La21Fe8C12Sb7 (Fm-3m): theory against experiment

### Volume
| source | value | notes |
|---|---|---|
| experiment | 23.02 Å³/atom | 293 K, diffraction |
| r²SCAN | 23.48 Å³/atom | calculated |